Calculated properties

hcp Lu was studied in SG4, where its DOS within ~0.2 eV of E_F equals 1.672 states/eV per atom and its mean Fermi speed equals 2.992 10⁵ m/s. Within r2SCAN meta-GGA, MoRh (P-6m2) (on the lattice of RuRh) is found to have a DOS within ~0.2 eV of E_F of 0.825 states/eV per atom and a mean Fermi speed of 5.366 10⁵ m/s. AuPd3In2 (Amm2) (on the lattice of AuAg3In2) was studied in GGA-PBEsol, where its DOS within ~0.2 eV of E_F equals 0.441 states/eV per atom, its intraband plasma frequency ω_p (isotropic average) equals 5.902 eV and its mean ρ_0 × λ over crystal directions equals 10.96 10⁻¹⁶ Ω m². Ti2WSi6 (#21) was studied in N12-SX, where its DOS within ~0.2 eV of E_F equals 0.198 states/eV per atom. BaEu4Sc (#123) was studied in r2SCAN meta-GGA, where its DOS within ~0.2 eV of E_F equals 1.242 states/eV per atom, its spin polarization near the Fermi level equals 36.89 %, its Hill-averaged shear modulus G_H equals 8.26 GPa, its aggregate Young's modulus Y (VRH) equals 20.86 GPa, its C11 equals 21.77 GPa and its C12 equals 8.01 GPa. Experiment gives unstrained CoFe (Pm-3m) an ordered moment of 2.9 μB (for Fe, ordered alloy, neutron diffraction and magnetometer). B2 CoFe (ε_biax = -1% in the (111) plane) was studied in LAK, where its DOS within ~0.2 eV of E_F equals 0.298 states/eV per atom, its mean Fermi speed equals 7.311 10⁵ m/s, its spin polarization near the Fermi level equals -16.13 % and its maximum local spin moment equals 3.081 μ_B. V2Ni (#69) (ε_biax = -1% in the (010) plane) was studied in r2SCAN meta-GGA, where its DOS within ~0.2 eV of E_F equals 0.968 states/eV per atom, its mean Fermi speed equals 3.435 10⁵ m/s, its total energy per atom referenced to zero strain equals 2.093 meV per atom and its mean biaxial stress (tension positive) equals -3.030 GPa. Within N12, BaIn4Bi2 (C2/m) is found to have a DOS within ~0.2 eV of E_F of 0.519 states/eV per atom. HfFe4Pd (#216) was studied in WC, where its DOS within ~0.2 eV of E_F equals 0.916 states/eV per atom, its spin polarization near the Fermi level equals -20.35 % and its maximum local spin moment equals 2.035 μ_B. TaMoC2 (#160) was studied in optB88-vdW, where its DOS within ~0.2 eV of E_F equals 0.392 states/eV per atom and its mean Fermi speed equals 4.938 10⁵ m/s. Within HSEsol, RuRh4Ti5 (P4/mmm) is found to have a DOS within ~0.2 eV of E_F of 0.749 states/eV per atom. Within BEEF-vdW, Ag2In2Sb (#164) (remark: doubtful: it relaxed to a cell whose proportions differ from the given one's by over 8%) is found to have a DOS within ~0.2 eV of E_F of 0.516 states/eV per atom. Within r²SCAN+SOC, Y3AsS2 (#164) is found to have a DOS within ~0.2 eV of E_F of 0.364 states/eV per atom. La3CoSb (Pm-3m) was studied in r²SCAN-L, where its DOS within ~0.2 eV of E_F equals 0.964 states/eV per atom. Within r²SCAN+rVV10, Z-phase TaCrN (P4/nmm) (+1.5% biaxial strain in the (001) plane, other dimensions held) is found to have a DOS within ~0.2 eV of E_F of 0.366 states/eV per atom, a total energy per atom referenced to zero strain of 13.08 meV per atom and a mean biaxial stress (tension positive) of 12.43 GPa. NbTa2Mo (F-43m) (on the lattice of NbW2Mo) was studied in r2SCAN meta-GGA, where its DOS within ~0.2 eV of E_F equals 0.965 states/eV per atom, its intraband plasma frequency ω_p (isotropic average) equals 8.956 eV and its mean ρ_0 × λ over crystal directions equals 4.778 10⁻¹⁶ Ω m². Within r2SCAN meta-GGA, MoPtZn (P4mm) is found to have a DOS within ~0.2 eV of E_F of 0.562 states/eV per atom, an intraband plasma frequency ω_p (isotropic average) of 5.344 eV, a Drude plasma frequency for light polarized in the basal plane of 5.759 eV, an ω_p ∥ c of 4.396 eV, a mean ρ_0 × λ over crystal directions of 10.92 10⁻¹⁶ Ω m² and a basal-plane ρλ of 9.346 10⁻¹⁶ Ω m². WMnNiAl (#216) (under +1.5% shear between [001] and [110]) was studied in HSE06 hybrid DFT, where its DOS within ~0.2 eV of E_F equals 0.628 states/eV per atom, its mean Fermi speed equals 4.181 10⁵ m/s, its total energy per atom referenced to zero strain equals 1.269 meV per atom and its σ_shear equals 2.143 GPa. LaInSiSn (#47) (at the lattice parameters of LaInGaSn) was studied in HISS+SOC, where its DOS within ~0.2 eV of E_F equals 0.418 states/eV per atom. Ta3Nb5Au2 (Amm2) (at 4 GPa) was studied in r2SCAN meta-GGA, where its DOS within ~0.2 eV of E_F equals 0.865 states/eV per atom. SrRhO3 (Imma) was studied in HSE06 hybrid DFT, where its DOS within ~0.2 eV of E_F equals 0.173 states/eV per atom, its spin polarization near the Fermi level equals -100 % and its maximum local spin moment equals 0.555 μ_B. Measurements on unstrained Fe3Pt (Cu3Au type, Pm-3m) find an ordered moment of 2.7 μB (for Fe, 4.2 K, atomically ordered). Within GGA-PBEsol, L12 Fe3Pt (#221) (ε_biax = -2.4% in the (110) plane) is found to have a DOS within ~0.2 eV of E_F of 1.281 states/eV per atom, a mean Fermi speed of 2.905 10⁵ m/s, a spin polarization near the Fermi level of -18.93 %, a maximum local spin moment of 2.514 μ_B, a total energy per atom referenced to zero strain of 14.43 meV per atom and a mean biaxial stress (tension positive) of -7.985 GPa. TaW2B6 (#166) (uniaxially strained by -1.5% along [11-20]) was studied in HSE06 hybrid DFT, where its DOS within ~0.2 eV of E_F equals 0.247 states/eV per atom, its total energy per atom referenced to zero strain equals 3.307 meV per atom and its uniaxial stress σ (positive in tension) equals -8.322 GPa. Within MS0, CaGd2InS (P4/mmm) (remark: not the ground state) is found to have a DOS within ~0.2 eV of E_F of 0.400 states/eV per atom, a spin polarization near the Fermi level of 44.20 % and a maximum local spin moment of 7.045 μ_B. BaLaCd2Zn2 (#164) was studied in r²SCAN+SOC, where its DOS within ~0.2 eV of E_F equals 0.857 states/eV per atom. Within WC, Be5Sc (P6/mmm) is found to have a DOS within ~0.2 eV of E_F of 0.279 states/eV per atom. Within r2SCAN meta-GGA, SrHg2Mg2 (I4/mmm) is found to have a DOS within ~0.2 eV of E_F of 0.523 states/eV per atom. Measurements on unstrained Ti3Cu4 (I4/mmm) find an ordered moment of 0.17 μB (single crystal, for Ti, 5 K, single-crystal neutron diffraction). Ti3Cu4 (#139) (uniaxially strained by +0.5% along [001]) was studied in HISS, where its DOS within ~0.2 eV of E_F equals 0.305 states/eV per atom, its spin polarization near the Fermi level equals 4.84 %, its maximum local spin moment equals 0.698 μ_B, its total energy per atom referenced to zero strain equals 0.148 meV per atom and its uniaxial stress σ (positive in tension) equals 0.714 GPa. Within TM, Nb4Ti3Mo2 (#164) is found to have a DOS within ~0.2 eV of E_F of 1.417 states/eV per atom. Within vdW-DF3-opt2, HfTa4 (#12) is found to have a DOS within ~0.2 eV of E_F of 1.489 states/eV per atom. Ti4ZnC2Sb (#187) was studied in BLYP, where its DOS within ~0.2 eV of E_F equals 0.553 states/eV per atom. Within r²SCAN+rVV10, ZrHf2B6 (P6/mmm) is found to have a DOS within ~0.2 eV of E_F of 0.080 states/eV per atom.